[r2SCAN+rVV10] CaTaO3 (Imma): computed band gap = 0.0 eV
[DD-RSH-CAM] 4H-SiC (P63mc), -3.6% biaxial strain in the (0001) plane: computed band gap = 3.1 eV [measured: unstrained SiC (4H, P63mc): band gap = 3.2 eV (298 K)]
[MS2] Ga2AlP2Sb (P3m1), P = 1.5 GPa: computed band gap = 0.2 eV
[rVV10] K2YO6I (Fm-3m), (001) plane strained biaxially by +3%: computed band gap = 1.5 eV
[MGGAC] GaB3N4 (Pm): computed band gap = 3.2 eV
[rVV10] AgAu3TeSe (Cm): computed band gap = 0.2 eV
[optB88-vdW] AgRu2 (P63/mmc): computed band gap = 0.0 eV
[DFT-LDA] TiIrAg2 (P4/mmm): computed band gap = 0.0 eV
[HSE06 hybrid DFT] Mg2CdBN3 (P6_3/mmc): computed band gap = 0.7 eV
[HSE06 hybrid DFT] ringwoodite (Mg2SiO4), +3% uniaxial deformation along [111]: computed band gap = 6.7 eV [measured: unstrained Mg2SiO4 (forsterite, Pnma): band gap = 8.8 eV (298 K, approximate value)]
[HSE06 hybrid DFT] CaHN (Pnma): computed band gap = 3.4 eV
[HSE06 hybrid DFT] AgAuIn2S4 (I-4): computed band gap = 0.9 eV
[TPSS] BaBrI (P4/nmm): computed band gap = 3.7 eV [measured: BaBrI (Pnma): optical gap = 5.3 eV (78 K)]
[PBEsol+SOC] K2TiRuC6 (Fm-3m): computed band gap = 0.0 eV
[r2SCAN meta-GGA] Rb5H4Cl (Immm): computed band gap = 3.6 eV
[HSE06 hybrid DFT] γ-CuI (F-43m): computed band gap = 2.7 eV [measured: band gap = 2.95 eV]
[r2SCAN meta-GGA] Mg3STe2 (P-3m1): computed band gap = 1.0 eV
[HSE06 hybrid DFT] TiCu2Al (P6_3/mmc): computed band gap = 0.0 eV
[TPSSh] Br2ICl (C2/m), +3% biaxial (001) strain at constant perpendicular cell length: computed band gap = 2.1 eV
[DD-r2SCANH+SOC] Ba3Al3Ge2SbO14 (P321), fixed Ba3Ga3Ge2SbO14 cell: computed band gap = 7.0 eV
[AM05] Sc3AgAl3Ge2 (P-62m): computed band gap = 0.0 eV
[PBEsol+DMFT] magnesiocoulsonite (MgV2O4), +3% biaxial (001) strain at constant perpendicular cell length (remark: not the ground state): computed band gap = 0.7 eV
[DFT (PBEsol)] Ga2CO (P-4m2), fixed Al2CO cell: computed band gap = 1.0 eV
[HSE06 hybrid DFT] CuGaAl (F-43m): computed band gap = 0.0 eV